Br1 Sb1 Sn1 [P3m1, #156]; r2SCAN+D3(BJ); volume 32.3 Å3/atom
La1 Na1 O4 V1 [I4mm, #107]; PBE; volume 12.7 Å3/atom
AgNbO3 (silver niobium oxide) [R3c, #161]; PBE; volume 12.6 Å3/atom [expt.: AgNbO3 (Pbcm): volume 12.15 Å³/atom (292 K, diffraction)]
Al6 Nb1 Ti1 [C2/m, #12]; PBEsol; volume 15.7 Å3/atom
ordered In0.5Ga0.5Sb [P3m1, #156]; MACE-MPA-0 (machine-learned potential); volume 32.9 Å3/atom
As2 Ga4 P1 Sb1 [P-42m, #111]; GFN1-xTB (tight binding); volume 24.8 Å3/atom
MgZrO3 (magnesium zirconium trioxide) [R-3, #148], at 3 GPa; rigid-ion Morse (force field); volume 11.7 Å3/atom
PbTe (lead(II) telluride) [P6_3/mmc, #194]; rSCAN; volume 43.2 Å3/atom [expt.: PbTe (Fm-3m): volume 33.36 Å³/atom (120 K, diffraction)]
B20 MnSi [P213]; PBEsol; volume 11.2 Å3/atom [expt.: volume 11.82 Å³/atom (diffraction)]
Al3 La2 O9 Y1 [P-3m1, #164]; PBE; volume 10.8 Å3/atom
SnO2 [P3121]; PBE; volume 18.4 Å3/atom [expt.: SnO2 (P42/mnm): volume 11.92 Å³/atom (diffraction)]
NaInCl4 (sodium tetrachloroindate) [R-3m, #166], at 4.5 GPa; PBEsol; volume 21.3 Å3/atom
H4 Mg1 O4 Zn1 [C2/m, #12], +1.5% uniaxial strain along [010]; LDA; volume 7.4 Å3/atom
Al1 H1 Sn1 Sr1 [P3m1, #156]; SCAN; volume 22.4 Å3/atom
Ir1 O6 Pb2 Sr1 [Fm-3m, #225]; revPBE; volume 15.9 Å3/atom
Sb2SeTe2 [R3m]; PBE+D3(BJ); volume 29.5 Å3/atom [expt.: Sb2SeTe2 (R-3m): volume 30.32 Å³/atom (302 K, diffraction)]